First-principles data

(31-40) 180° domain wall in wurtzite ZnO, an IDB* with a kink every 3½ cells, whose step moves those kinks, at +4% biaxial strain across the polar axis by HSE06 on r2SCAN+rVV10 geometries (remark: not checked against measurements; small changes of the gap are unreliable) -> theoretical E_gap (of a single domain, on the supercell's k-mesh) 2.50 eV, theoretical E_gap (with the walls, on the supercell's k-mesh) 2.50 eV, ΔE_VBM relative to a single domain 0.01 eV, conduction band minimum relative to that of a single domain 0.01 eV
magnesium-doped ZrO2 in the polar Pca2_1 phase, Mg on 3.12% of cation sites with compensating V_O on 1.56% of O sites, (111) film at +2% biaxial strain, one quasi-random Zr31MgO63 cell by r2SCAN meta-GGA (remark: not checked against measurements) -> theoretical E_gap (counting any defect levels) 4.08 eV
α-PbO2-type TiO2 supercell (16 formula units) containing 4 F on the O sublattice and 1 titanium vacancy, lowest arrangement found, stress-free, space group C2 by HSE06 on r2SCAN+rVV10 geometries (remark: not checked against measurements; the α-PbO2-type cell's phonons weren't tested) -> theoretical E_gap 4.27 eV
rutile TiO2 supercell (8 formula units) with 2 La substituting for Ti and 2 Cl for O, lowest arrangement found, stress-free, space group P1 by r2SCAN+rVV10 (remark: not checked against measurements; the rutile cell is probably only metastable; the rutile cell is partly reconstructed) -> theoretical E_gap 3.01 eV
Y,Ti-codoped polar orthorhombic (Pca2_1) ZrO2 with Y on 6.25% and Ti on 3.12% of the cation sites and compensating vacancies on 1.56% of the O sites, stress-free, one quasi-random Zr29Y2TiO63 cell by r2SCAN meta-GGA (remark: not checked against measurements) -> theoretical E_gap (counting any defect levels) 3.11 eV
charge-compensated Sc-doped tetragonal HfO2 (P42/nmc) with Sc on 12.5% of cation sites and vacancies on 3.12% of O sites, stress-free, one quasi-random Hf28Sc4O62 cell by HSE06 hybrid DFT (remark: not checked against measurements; the tetragonal cell is distorted, and is tetragonal only on average) -> theoretical E_gap (counting any defect levels) 5.98 eV
ML SnSe (structure type: SnS), at +2% strain along the zigzag axis with the other axis held, relaxed from a polar start by r2SCAN+rVV10 (remark: not checked against measurements) -> theoretical E_gap 1.50 eV
La-doped layered hexagonal GaN (4.17% of cation sites, layers held flat), stress-free, one quasi-random Ga46La2N48 cell by HSE06 on r2SCAN+rVV10 geometries (remark: this method missed its lab check) -> theoretical E_gap (counting any defect levels) 2.54 eV
tetragonal polymorph of Hf0.5Zr0.5O2 (P42/nmc) with silicon replacing 6.25% of the host cations, clamped to the polar phase's (001) plane at 0% biaxial strain, in its own lowest orientation, one quasi-random Hf15Zr15Si2O64 cell by HSE06 on r2SCAN+rVV10 geometries (remark: not checked against measurements; the tetragonal cell is distorted, and is tetragonal only on average) -> theoretical E_gap (counting any defect levels) 5.87 eV
perovskite strontium germanate by HSE06 on r2SCAN+rVV10 geometries (remark: its symmetry isn't settled) -> theoretical E_gap 2.10 eV [lab value: band gap 2.7 eV (cubic perovskite)]
calcium metagermanate perovskite (space group Pnma, orthorhombic) by HSE06 on r2SCAN+rVV10 geometries -> theoretical E_gap 3.99 eV
Ge-doped polar orthorhombic Hf0.5Zr0.5O2 (Pca2₁) with Ge on 6.25% of cation sites, (001) film at 0% biaxial strain, one quasi-random Hf15Zr15Ge2O64 cell by HSE06 on r2SCAN+rVV10 geometries (remark: not checked against measurements) -> theoretical E_gap (counting any defect levels) 5.55 eV
planar-constrained layered hexagonal phase of AlN with scandium occupying entire c-axis columns at a cation fraction of 41.7%, stress-free, Al28Sc20N48 cell by HSE06 on r2SCAN+rVV10 geometries (remark: this method missed its lab check) -> theoretical E_gap (counting any defect levels) 2.30 eV
wurtzite-type Al0.67Sc0.33N doped with calcium on 8.33% of the cation sites and oxygen on 8.33% of the anion sites, stress-free, one quasi-random Al28Sc16Ca4N44O4 cell by r2SCAN+rVV10 (remark: the same calculation in HSE06 missed its lab check) -> theoretical E_gap (counting any defect levels) 3.40 eV
yttrium-doped Hf0.5Zr0.5O2 in the polar Pca2_1 phase, Y on 6.25% of cation sites with compensating V_O on 1.56% of O sites, (001) film at +2% biaxial strain, one quasi-random Hf15Zr15Y2O63 cell, lowest unconstrained path found for polarization reversal in 32 formula units by HSE06 on r2SCAN+rVV10 geometries -> theoretical E_gap (at the transition state) 5.00 eV
CaZrO3 (4H), stress-free, space group P31c by HSE06 on r2SCAN+rVV10 geometries (remark: not checked against measurements; the 4H hexagonal cell's phonons weren't tested) -> theoretical E_gap 5.61 eV